First-principles data

PBE0@PBE run on ZrSiO4 (space group P-421m, tetragonal) finished: calculated lowest direct bandgap = 5.534 eV
hybrid DFT (HSE06) run on ScInGa2O6 (space group R3, rhombohedral), (0001)-plane biaxial strain: +2.4%, cell clamped out of plane finished: calculated lowest direct bandgap = 3.819 eV
HSE06@PBE run on LaOBiS2 (space group P4/nmm, tetragonal), under uniaxial strain of +1.5% in the [110] direction finished: calculated lowest direct bandgap = 1.280 eV [experiment: unstrained LaOBiS2 (tetragonal layered, CeOBiS2 type, P4/nmm): band gap 1.0 eV (powder, diffuse reflectance)]
PBE0@PBE run on baddeleyite-type TaNO, under uniaxial strain of -2.4% in the [001] direction finished: calculated lowest direct bandgap = 4.005 eV [experiment: unstrained TaNO (P21/c): smallest direct gap 2.67 eV (powder, optical)]